Calculated properties

ScPtAl (space group P-62m, no. 189) was studied in PET-MAD-S 1.6 (machine-learned potential), where its formation energy from the elements equals -1.22 eV atom⁻¹.
AuInSb2 (space group P4mm) was studied in PBEsol, where its DOS within ~0.2 eV of E_F equals 0.474 states/eV per atom.
Within PBEsol, LaScNi2Al4 (space group Amm2, no. 38) is found to have a volume of 17.2 A^3/atom.
Within r²SCAN, V4CrFe (space group P4/mmm, no. 123) ((001) in-plane biaxial strain of +1%) (remark: without LO-TO splitting) is found to have an ω_max(Γ) of 342 cm^-1.
Within vdW-DF2, BaMg5P4 (space group P-3m1, no. 164) (uniaxial strain ε = +0.75% along [1-100]) is found to have an energy difference ΔE with respect to the unstrained lattice of 0.071 meV atom⁻¹ and a σ (uniaxial, tension positive) of 0.194 GPa.
MgCdZn5O7 (space group R3m, no. 160) was studied in MACE-MPA-0 (machine-learned potential), where its compression modulus equals 118 GPa.
Within HSE06, Sn5C3 (space group R3m, no. 160) is found to have a DOS within ~0.2 eV of E_F of 0.174 states/eV per atom.
Within PBEsol, Ti3Ir2CuGa2Al (space group Amm2, no. 38) (remark: doubtful) is found to have a ρ(300 K) of 111.1 uOhm cm.
SrPb3S4 (space group R-3m, no. 166) (uniaxial strain ε = -1% along [1-100]) was studied in PET-OMAD-S (machine-learned potential), where its energy difference ΔE with respect to the unstrained lattice equals 0.401 meV atom⁻¹ and its σ (uniaxial, tension positive) equals -0.492 GPa.
Within r²SCAN, NbCu5 (space group F-43m) (remark: doubtful) is found to have a λ_ep of 0.286 and an electron mean free path λ (300 K) of 4.470 nm.
LiTaOsSn (space group F-43m) was studied in WC, where its electron effective mass m* equals 0.42 m_0.
Ti3WNi2 (space group P4/mmm) was studied in PBEsol+SOC, where its calculated E_gap equals 0.00 eV.
Within PBEsol, BeAg2TiSe4 (space group I-4) (at 1 GPa) is found to have a minimum optical phonon frequency ω_min at the Γ point (imaginary modes negative) of 24.68 cm^-1, a mean high-frequency relative permittivity of 10.54 and a directionally averaged long-wavelength refractive index of 3.246.
Within r²SCAN, Cd2Sn2AsBiSb2 (space group C2, no. 5) is found to have an average nearest-neighbor distance at the 4-coordinate Cd site of 2.808 Å.
Cu2Sn (space group P-3m1) was studied in HSE06, where its DOS within ~0.2 eV of E_F equals 0.242 states/eV per atom.
Li2CaI4 (space group Cmmm, no. 65) was studied in PBEsol, where its compression modulus equals 17 GPa.
Within r²SCAN, Mg4PtCu (space group I422) is found to have a ρ(300 K) of 7.7 uOhm cm.
Na8SF6 (space group R-3, no. 148) was studied in PBEsol (remark: without LO-TO splitting), where its ω_max(Γ) equals 315 cm^-1.
K2MgPbTe4 (space group I-42m, no. 121) was studied in r²SCAN, where its m_h* (harmonic average over directions) equals 0.648 m_0.
Within PET-MAD-S 1.6+D3(BJ) (machine-learned potential), AgCu2PS4 (space group Pmn21) (+1.6% uniaxial strain along [010]) is found to have a volume of 18.3 A^3/atom.
Within PET-MAD-S 1.6+D3(BJ) (machine-learned potential), InBN2 (space group I-42d, no. 122) (remark: without LO-TO splitting) is found to have an ω_max(Γ) of 871 cm^-1.
Within DD-r2SCANH, Rb2Na2ZrS3Se (space group P1, no. 1) (using the Cs2Na2ZrS3Se cell parameters) is found to have a calculated minimum direct energy gap of 5.322 eV.
Within SG4, PbGe3Se2Te2 (space group Cm) is found to have a calculated minimum direct energy gap of 0.274 eV.
In the lab, unstrained LiNbO3 (R3c) shows a smallest direct gap of 4.12 eV (optical absorption). rhombohedral lithium niobate (space group R3c, no. 161) ((11-20) in-plane biaxial strain of -1%) was studied in PBEsol, where its calculated minimum direct energy gap equals 3.512 eV.
Within r²SCAN, RuGa3 (space group P42/mnm) is found to have a largest normal-mode wavenumber at the simulation cell's Brillouin-zone center of 315.2 cm^-1.
Within HSE06, Sc2CuAl3 (space group Cm, no. 8) is found to have a DOS within ~0.2 eV of E_F of 0.554 states/eV per atom, an arithmetic mean of the Voigt and Reuss shear moduli of 63.24 GPa, a VRH-averaged elastic modulus E of 153.0 GPa, a Poisson's ratio (Voigt–Reuss–Hill average) of 0.209, a longitudinal sound speed in the polycrystalline material of 6.870 km/s and a transverse wave speed c_T in a polycrystalline solid of 4.165 km/s.
Within HISS+SOC, Zr2GaSb3 (space group P-4m2, no. 115) (applied [100]–[001] shear of +2.4%) is found to have a calculated E_gap of 0.00 eV.
W3MoSe2Te6 (space group P3m1, no. 156) was studied in r2SCAN+rVV10, where its minimum optical phonon frequency ω_min at the Γ point (imaginary modes negative) equals 15.40 cm^-1.
Within HSE06, Nb4Mo3Pt (space group Pmmm, no. 47) ((001) in-plane biaxial strain of +1.5%) (remark: without LO-TO splitting) is found to have an ω_max(Γ) of 260 cm^-1.
BaMg2O3 (space group Immm, no. 71) ((100) in-plane biaxial strain of +1.6%) was studied in SG4, where its energy difference ΔE with respect to the unstrained lattice equals 3.508 meV atom⁻¹ and its mean in-plane stress (negative in compression) equals 2.868 GPa.
CrAu3 (space group Pm-3m, no. 221) was studied in HSE03 (remark: not the ground state), where its DOS within ~0.4 eV of E_F equals 0.338 states/eV per atom and its largest on-site spin moment equals 4.231 μB.
ScInGa2N4 (space group C2/m, no. 12) was studied in r²SCAN, where its average nearest-neighbor distance at the 6-coordinate Ga site equals 2.155 Å.